HSE06 run on H2O5SZn [No. 15] finished: unit-cell edge length a = 6.808 Å, b lattice parameter = 7.806 Å, c = 7.569 Å
HSE06 run on GeKNO [No. 29] finished: unit-cell edge length a = 5.746 Å, b lattice parameter = 8.113 Å, c = 5.228 Å, calculated density = 3.863 g/cm3, average distance from each atom to its closest neighbor = 1.999 Å, minimum nearest-neighbour distance = 1.734 Å; vs measured: a = 5.738, b = 8.053, c = 5.217 Å (on the paper's own axes)
r2SCAN run on CuNiSn2 [No. 51], Zn substitutional on Ni, 1/8 substitution finished: unit-cell edge length a = 5.073 Å, b lattice parameter = 4.032 Å, c = 7.075 Å, mean distance between the dopant and its 9 nearest neighbours = 2.680 Å, change in average atomic volume = 0.503 %
r2SCAN run on AgMgO6Se2 [No. 12], Sb substitutional on Se, 1/6 substitution finished: unit-cell edge length a = 8.458 Å, b lattice parameter = 5.463 Å, c = 6.415 Å, mean distance between the dopant and its 3 nearest neighbours = 1.955 Å, change in average atomic volume = 0.867 %